Simulation summary

Sr2ZnO3 in #62 | HISS | computed max. energy gap near E_F 5.221 eV | computed E_gap (HOMO-LUMO) 5.221 eV
alpha-tin, substitutional palladium, substitution level 1/32 | r²SCAN+rVV10 | near-Fermi-level density of states (DOS, window half-width ≈ 0.4 eV) 0.241 states/eV per atom
Ni3AgIn2 in #187, silicon dopant on an indium site (6-fold site), substitution level 1/12 | PET-OMat-S (machine-learned potential) | energy of substitution -0.16 eV
CoAg3Ti2Al2 in #21 | PBEsol+DMFT | largest local d moment surviving at long times in the paramagnet 0.410 μ_B | instantaneous d-shell moment (maximum over sites) 1.701 μ_B | mass enhancement m*/m 1.395
potassium chloride (KCl), oxygen dopant on a chlorine site, dopant: O, 12.5% | DFT-LDA | computed max. energy gap near E_F 3.487 eV | computed E_gap (HOMO-LUMO) 0.000 eV; vs measured: undoped KCl (Fm-3m): band gap 8.5 eV
In2Ga5GeP2As6 in #1, two dopants in close proximity | DFT (PBEsol) (remark: doubtful: the reference from which the result counts may be unsound) | pair binding energy (negative = bound) -0.043 eV
Ca4H6BrCl in #12 | PET-OMat-S (machine-learned potential) | G_H 25.53 GPa | Young's modulus E in the Hill approximation 64.05 GPa | ω_max(Γ) of the simulation cell 1117 cm-1 | mixing enthalpy with respect to P-3m1 Ca2H3Br and P-3m1 Ca2H3Cl 2.615 meV per atom | VRH Poisson's ratio 0.254 | aggregate compressional wave velocity V_P 5.419 km s⁻¹
NbW6Mo5 in Immm, neutral W vacancy (next to 6 Mo and 2 Nb), 24-atom cell | r2SCAN meta-GGA | near-Fermi-level density of states (DOS, window half-width ≈ 0.4 eV) 0.543 states/eV per atom
SrPtGa in #187 | PET-OMAD-S (machine-learned potential) | K_0 65 GPa
Ti3Ru2Cu(110) in #123, 8.6 Å slab | vdW-DF3-opt2 (remark: doubtful: it includes the strain energy of another functional's geometry) | γ_surf 2.43 J m⁻²
Ru5Pt in #189, copper dopant on a ruthenium site (next to 3 Pt and 9 Ru), substitution level 1/30 | SevenNet-l3i5 (machine-learned potential) | energy of substitution 0.66 eV
Nb2MoGe6 in C222, (001) surface, 13.4 Å film | OFR2 | computed band gap E_g 0.00 eV
LaSbP2(010) in #8, 15.9 Å slab | DFT (PBEsol) (remark: doubtful: the gap is so narrow that the bands may be crossed or inverted) | computed direct band gap 0.150 eV
ZrPtPd4 in #216 | DFT-LDA | E_f -0.44 eV atom⁻¹
Ta2RuN3 in P-62m, (10-10) surface, 4.4 Å film | WC | near-Fermi-level density of states (DOS, window half-width ≈ 0.2 eV) 1.029 states/eV per atom
MnPtSe4 in #12, two-dimensional structure, layer count 2 | TM (remark: not the ground state) | valence band maximum below the vacuum level 5.21 eV
TaCo4Cu in F-43m | HISS (remark: doubtful: the run may have ended in a false, metastable or unconverged electronic or spin state) | near-Fermi-level density of states (DOS, window half-width ≈ 0.4 eV) 0.422 states/eV per atom | DOS spin polarization near E_F -33.35 % | maximum local spin moment 1.875 μ_B
Ca6PtO8 in #225, fluorine dopant on an oxygen site (6-fold site), substitution level 1/32 | DD-r²SCANH | computed max. energy gap near E_F 2.983 eV | total spin moment m_s of the cell 1 μ_B | maximum local spin moment 0.160 μ_B
TaCo3 in #139 | HSE06 hybrid DFT | computed band gap E_g 0.00 eV
TiSn3S7Se in #6, two-dimensional structure, 1 layer thick | DFT-LDA | valence band maximum below the vacuum level 6.28 eV
SrCu in #62 | HSE12 | near-Fermi-level density of states (DOS, window half-width ≈ 0.4 eV) 0.460 states/eV per atom
RbCaF3 in P4/mbm, (101) surface, 14.5 Å film | PBEsol+D3(BJ) | computed direct band gap 5.534 eV; vs measured: bulk RbCaF3 (Pm-3m): band gap 10.9 eV
Rb2LiVS4 in #70, titanium dopant on a vanadium site, substitution level 1/4 | DD-r²SCANH | computed E_gap (HOMO-LUMO) 0.000 eV
PtPd2Cu(001) in #63, 3.8 Å slab | DFT (PBEsol) | computed band gap E_g 0.00 eV
AgPS in Pnma, (100) surface, 17.7 Å film | r2SCAN meta-GGA | valence band maximum below the vacuum level 4.67 eV
Sc4C2F in R-3m, neutral F interstitial, 28-atom cell, from the pure elements | HSE06 hybrid DFT (remark: doubtful: it includes the strain energy of another functional's geometry) | defect formation enthalpy ΔH_f -7.03 eV
Mn3Ir5 in Cmmm, Co substituting for Mn (next to 10 Ir and 2 Mn), 1 in 12 | r2SCAN meta-GGA | near-Fermi-level density of states (DOS, window half-width ≈ 0.4 eV) 0.930 states/eV per atom | DOS spin polarization near E_F 40.15 % | total spin moment m_s of the cell 36.53 μ_B | maximum local spin moment 3.649 μ_B
ScNiAl2 in Cmcm | GAM | computed band gap E_g 0.00 eV
Ba3SrPt3(11-20) in #148, 9.3 Å slab | SG4 | WF 2.28 eV
Pt2Pd4In in C2/m | WC (remark: doubtful: it includes the strain energy of another functional's geometry) | E_f -0.26 eV atom⁻¹
Ga3NPAs in #44 | PET-OMAD-S+D3(BJ) (machine-learned potential) | E_f -0.24 eV atom⁻¹
BeLa3CrS7 in #173, neutral vacancy on the sulfur sublattice (site 3 of 3), calculated in a cell of 24 atoms | r2SCAN meta-GGA (remark: not the ground state) | total spin moment m_s of the cell 8 μ_B | maximum local spin moment 3.521 μ_B